Simulation summary

Compound, Symmetry, Theory, Formation energy from the elements [eV/atom], expt.
TaCoAs, Pnma, DFT-PBE, -0.41, -
TlLuSb₂O₈, Imm2, r2SCAN+rVV10, -1.91, -
Na₂PdS₂, Cmc2₁, optB86b-vdW, -0.90, -
cubic potassium hexafluorochromate(IV), Fm3̄m, r2SCAN+U, -2.96, -
Mg2SF2, P-3m1, DFT-PBE, -2.55, -
Li₃AlSe₃, Cm, DFT-HSE06, -1.27, -
lanthanum titanium trioxide, R3̄c, DFT-r2SCAN, -3.51, -
CrWO₄, C2/m, DFT-PBE, -2.04, -
Lu₂Cu₂Se₃S, P2₁, r2SCAN+D4, -1.37, -
CsCl-type ScPd, -, DFT-PBE, -0.90, "formation enthalpy = -178 kJ/mol (give or take 0.023, by direct synthesis calorimetry)"
AgCeNSe, P4/nmm, DFT-r2SCAN, -1.25, -
CeNiC2, Amm2, DFT-PBE, -0.23, -
KCo₂O₃, P2₁, r2SCAN+U, -1.36, -
LaCu₃Zn₂, P6/mmm, DFT-r2SCAN, -0.22, -
beryllium hydroxide, I4̄3m, r2SCAN+rVV10, -1.76, Be(OH)2 (P212121): formation enthalpy = -902.5 kJ/mol (298 K)
WOsB3, P63mc, DFT-r2SCAN, -0.26, -